Task: estimate the GGA-PBEsol result for Cd3Zn2Se2Te3 [R3m] (-1.5% biaxial strain in the (0001) plane).
Answer: theoretical smallest direct gap 0.260 eV

Q: What does HSEsol give for tetragonal TiPdAu [I4mm]?
A: The theoretical band gap is 0.00 eV.

Q: What does MS1 give for orthorhombic Mg2Al2O5 [Ima2]?
A: The formation energy is -2.94 eV per atom.

Q: What does r²SCAN give for Ruddlesden-Popper barium orthostannate (+4.5% [100] uniaxial strain)?
A: The volume is 16.9 Å³ per atom.
When unstrained Ba2SnO4 (I4/mmm) is measured, the volume is 16.17 Å³/atom (diffraction).

Q: What does HSE give for tetragonal CaPtNiSi2 [I-4m2]?
A: The theoretical band gap is 0.00 eV.

Task: estimate the GGA-PBEsol result for tetragonal NbPt2Ni [I-4m2].
Answer: density of states within about 0.2 eV of the Fermi level 0.511 states/eV per atom, mean Fermi velocity 4.158 10⁵ m/s, shear modulus (Hill average) 104.3 GPa, Young's modulus (Hill average) 276.7 GPa, elastic constant C11 356.6 GPa and elastic constant C12 233.9 GPa

Q: What does GGA-PBEsol give for cubic Ba2CaSeO6 [Fm-3m]?
A: The formation energy is -2.28 eV per atom.

Q: What does r²SCAN give for orthorhombic AlMo5 [Cmmm]?
A: The density is 9.070 g/cm³, the mean distance to the nearest neighbour is 2.678 Å, the lattice constant a is 4.424 Å, the lattice constant b is 9.409 Å, the lattice constant c is 4.457 Å and the mean distance from the Al site to its 8 nearest neighbours is 2.751 Å.

Q: What does HSE give for triclinic ordered In2STe1.5Se0.5 [P1] (-1% (010) biaxial strain)?
A: The lowest optical phonon at the zone centre (negative if imaginary) is 35.12 cm⁻¹.

Q: What does AM05 give for tetragonal Rb2HfBrI5 [I4mm]?
A: The theoretical band gap is 2.04 eV.

Task: estimate the HSE06+BSE result for SrCoO6Br [P312].
Answer: binding energy of the lowest direct exciton 1.074 eV and energy of the lowest bright exciton 2.151 eV

Q: What does HSE give for monoclinic AuGeAs2 [C2/m] (at 20 gigapascals)?
A: The lowest optical phonon at the zone centre (negative if imaginary) is 58.99 cm⁻¹.

Task: estimate the SCAN result for trigonal Ti2Re [P-3m1].
Answer: theoretical band gap 0.00 eV

Task: estimate the HSEsol result for trigonal Zr2Pd4ZnAl [P-3m1].
Answer: theoretical band gap 0.00 eV

Task: estimate the MACE-MPA-0 (machine-learned potential) result for cubic RuCuGaAl [F-43m].
Answer: formation energy -0.31 eV per atom

Q: What does GGA-PBEsol give for rhombohedral FeSi (iron monosilicide) [R-3m]?
A: The volume is 10.2 Å³ per atom.

Q: What does HSE give for tetragonal LaYV2O8 [I-4]?
A: The formation energy is -3.11 eV per atom.

Q: What does GGA-PBEsol give for tetragonal LuCoPO [P4/nmm] (+0.75% (001) biaxial strain)?
A: The volume is 13.5 Å³ per atom.

Task: estimate the PET-OMat-S (machine-learned potential) result for V2PdN [R-3m].
Answer: shear modulus (Hill average) 89.68 GPa, Young's modulus (Hill average) 233.3 GPa, elastic constant C11 339.9 GPa, elastic constant C12 101.7 GPa, elastic constant C13 134.6 GPa and elastic constant C33 337.1 GPa

Q: What does HLE17 give for ScInNb2S8 [P2]?
A: The hole mass (harmonic mean over directions) is 0.493 m_e.

Q: What does r2SCAN+D3(BJ) give for monoclinic MgNbVO2F8 [Cm] (+1.2% [100] uniaxial strain)?
A: The mean transverse strain is -0.311 %.

Task: estimate the GGA-PBEsol result for monoclinic CaBi2S4 [C2/m].
Answer: volume 27.4 Å³ per atom

Q: What does r²SCAN give for BaZrAsPO8 [Cm] (-1.6% biaxial strain in the (001) plane)?
A: The lattice constant a is 8.443 Å, the lattice constant b is 5.377 Å, the lattice constant c is 8.045 Å, the density is 4.215 g/cm³, the mean distance to the nearest neighbour is 1.736 Å and the shortest distance from Zr to its first shell of neighbours is 2.029 Å.

Q: What does mBEEF give for Pb3S2BrCl [Cm]?
A: The volume is 33.0 Å³ per atom.

Q: What does HSE give for Ca3YLu2Ir6 [Cmmm]?
A: The volume is 19.3 Å³ per atom.

Task: estimate the r²SCAN result for Na2In2Se3Te [C2].
Answer: formation energy -0.94 eV per atom

Q: What does ωB97X give for Si2GeSn [Fmm2] (at 3 GPa)?
A: The theoretical band gap is 4.36 eV.

Task: estimate the DFT-LDA result for tetragonal GeBr4 (germanium(IV) bromide) [I-42m] (with the lattice vectors of SiBr4).
Answer: theoretical band gap 2.86 eV

Task: estimate the r2SCAN+rVV10 result for orthorhombic MgSn3O4 [Pmm2].
Answer: volume 17.1 Å³ per atom

Task: estimate the r²SCAN result for monoclinic Nb3WS8 [C2/m].
Answer: density of states within about 0.4 eV of the Fermi level 0.499 states/eV per atom

Q: What does r2SCAN+D3(BJ) give for orthorhombic CuC2N3 (copper(I) dicyanamide) [Cmcm] (-2% (001) biaxial strain)?
A: The theoretical smallest direct gap is 2.334 eV.

Q: What does HSE give for rhombohedral LiCaSeCl [R3m]?
A: The theoretical smallest direct gap is 4.074 eV.